First-principles data

Calculations on SnSiP2 in I-42d with HSE03 yield an electronic DOS in a window of about ±0.2 eV centered on the Fermi energy of 0.057 states/eV per atom. Calculations on HgPb2Sn2Te5 in Imm2, No. 44 with r²SCAN yield an electronic DOS in a window of about ±0.2 eV centered on the Fermi energy of 0.246 states/eV per atom. With PBEsol, we obtain for CoNi2IrAl4 in Pmmm, No. 47 an electronic DOS in a window of about ±0.2 eV centered on the Fermi energy of 0.453 states/eV per atom, a G_VRH of 88.75 GPa, an isotropic Young's modulus in the Voigt–Reuss–Hill (VRH) scheme of 231.1 GPa, a Poisson's ratio νH in the Hill approximation of 0.302, a polycrystalline longitudinal elastic wave velocity vl of 6.183 km/s and a transverse sound velocity vt of the polycrystalline aggregate of 3.293 km/s. Calculations on Cd5SSe3Te in I4mm, No. 107 with r²SCAN yield an electronic DOS in a window of about ±0.2 eV centered on the Fermi energy of 0.086 states/eV per atom. With HISS+SOC, we obtain for TaAu5 in C2/m, No. 12 (at 9 GPa) an electronic DOS in a window of about ±0.2 eV centered on the Fermi energy of 0.284 states/eV per atom. Calculations on Mn5SbTe2 in I4/mmm, No. 139 with r²SCAN+rVV10 (remark: doubtful: it relaxed to a cell whose proportions differ from the given one's by over 8%) yield an electronic DOS in a window of about ±0.2 eV centered on the Fermi energy of 0.677 states/eV per atom, a spin polarisation of the electronic states near the Fermi level of -29.25 %, a G_VRH of 18.08 GPa, an isotropic Young's modulus in the Voigt–Reuss–Hill (VRH) scheme of 40.62 GPa, a C11 of 38.98 GPa and a C12 of -0.81 GPa. With r²SCAN, we obtain for Zr3PtCu2Zn3 in P-62m (remark: doubtful: it relaxed to a cell whose proportions differ from the given one's by over 8%) an electronic DOS in a window of about ±0.2 eV centered on the Fermi energy of 0.854 states/eV per atom. With r²SCAN, we obtain for Pt3PdSi2 in Cm, No. 8 an electronic DOS in a window of about ±0.2 eV centered on the Fermi energy of 0.451 states/eV per atom, a direction-averaged Drude plasma frequency of 6.384 eV and a direction-averaged ρλ of 10.05 10⁻¹⁶ Ω m². Calculations on BaAg2Al in R-3m, No. 166 (same cell size and shape as BaCu2Al) with vdW-DF3-opt2 yield an electronic DOS in a window of about ±0.2 eV centered on the Fermi energy of 0.512 states/eV per atom and an average vF of 6.196 10⁵ m/s. Calculations on Zn6InSn in P-6m2, No. 187 with r²SCAN+D3(BJ) (remark: doubtful) yield an electronic DOS in a window of about ±0.2 eV centered on the Fermi energy of 0.325 states/eV per atom. With PBEsol+U, we obtain for K2CrO2 in P-3m1, No. 164 an electronic DOS in a window of about ±0.2 eV centered on the Fermi energy of 0.169 states/eV per atom, a spin polarisation of the electronic states near the Fermi level of 1.06 % and a largest atomic spin magnetic moment of 2.993 μ_B. Calculations on ReRh2 in Cmcm (-2% biaxial strain in the (010) plane) with PBEsol yield an electronic DOS in a window of about ±0.2 eV centered on the Fermi energy of 0.601 states/eV per atom, a strain energy per atom of 24.91 meV/atom and a mean in-plane stress σ∥ (positive = tensile) of -15.09 GPa. With PBEsol, we obtain for VZr2TiN4 in Cmmm, No. 65 (same cell size and shape as HfZr2TiN4) an electronic DOS in a window of about ±0.2 eV centered on the Fermi energy of 0.451 states/eV per atom, a spin polarisation of the electronic states near the Fermi level of -2.86 % and a largest atomic spin magnetic moment of 1.334 μ_B. With optB88-vdW, we obtain for Fe3Ge in Fm-3m, No. 225 (-2.4% [111] uniaxial strain) an electronic DOS in a window of about ±0.2 eV centered on the Fermi energy of 0.785 states/eV per atom, an average vF of 2.595 10⁵ m/s, a spin polarisation of the electronic states near the Fermi level of -22.10 %, a largest atomic spin magnetic moment of 2.517 μ_B, a strain energy per atom of 7.086 meV/atom and a uniaxial stress σ (positive in tension) of -8.395 GPa. Experiment gives unstrained Fe3Ge (Pm-3m) an ordered moment of 2.2 μB (for Fe, magnetization and Mossbauer spectroscopy). Calculations on Hf3TaC in Pm-3m, No. 221 with PBEsol yield an electronic DOS in a window of about ±0.2 eV centered on the Fermi energy of 0.923 states/eV per atom, a G_VRH of 88.22 GPa, an isotropic Young's modulus in the Voigt–Reuss–Hill (VRH) scheme of 225.3 GPa, a C11 of 283.0 GPa, a C12 of 110.9 GPa and a C44 of 89.70 GPa. Calculations on BaPdAs2 in Cmcm with HSE06 yield an electronic DOS in a window of about ±0.2 eV centered on the Fermi energy of 0.266 states/eV per atom.